Computed values

Mg substituting for In (next to 1 As and 3 Sb) in In3Ga2AsSb4 (P1) (1 in 9) was studied in HSE06, where its calculated largest gap near EF equals 0.315 eV and its calculated HOMO-LUMO gap equals 0.000 eV.
Within r2SCAN, HfZrAl3 (C2) is found to have an electronic DOS in a window of about ±0.4 eV centered on the Fermi energy of 0.492 states/eV per atom.
Within r²SCANh, Sc2AlInSe6 (Cm, No. 8) is found to have a calculated E_gap of 1.5 eV.
Sn substituting for Si in LaPdSi (P63/mmc) (1 in 8) was studied in PBEsol, where its electronic DOS in a window of about ±0.4 eV centered on the Fermi energy equals 0.794 states/eV per atom.
The (010) surface of ScZr5Rh6 (Cmmm, No. 65) (film thickness 13.8 Å) was studied in r2SCAN, where its surface energy σ equals 1.5 J m⁻².
Within rev-vdW-DF2, SbAs3 (Fdd2, No. 43) (remark: doubtful: the cell and its end members may not have kept one structure) is found to have a mixing energy relative to Sb and As in the Imma structure of 8.242 meV atom⁻¹.
Co_Ga in Rb3GaF6 (P-1, No. 2) (1 out of 4) was studied in PBEsol, where its calculated largest gap near EF equals 1.567 eV and its calculated HOMO-LUMO gap equals 0.101 eV.
Within HSE06+D3, a two-dimensional crystal of titanium(IV) sulfide (TiS2) (P63mc, No. 186) (5 monolayers) is found to have a calculated E_gap of 0.5 eV. Experimentally, TiS2 (P-3m1) has a band gap of 1.0 eV (film, 1 layer, ARPES).
Within LDA, neutral V_Cd (site 1 of 3) in CsLiCd3O4 (Cm, No. 8) (supercell size: 27 atoms) is found to have a total magnetic moment per cell of 2 μB and a largest atomic spin magnetic moment of 0.616 μB.
Within PBEsol, RbAg2FeV2O8 (P-3, No. 147) (remark: not the ground state) is found to have a largest atomic spin magnetic moment of 3.832 μB. In experiments on RbAg2FeV2O8 (P-3), the ordered moment is 3.3 μB (for Fe, 1.5 K, neutron powder diffraction).
Neutral Mo_La in La2MoO6 (P21/c, No. 14) (supercell size: 36 atoms) was studied in PBEsol, where its calculated largest gap near EF equals 1.802 eV and its calculated HOMO-LUMO gap equals 0.209 eV. When undoped La2MoO6 (I-42m) is measured, the band gap is 3.65 eV (powder, absorption edge from reflection spectrum).
K2SrCr2O8 (R-3m, No. 166) was studied in r2SCAN, where its electron effective mass m* equals 3.04 mₑ.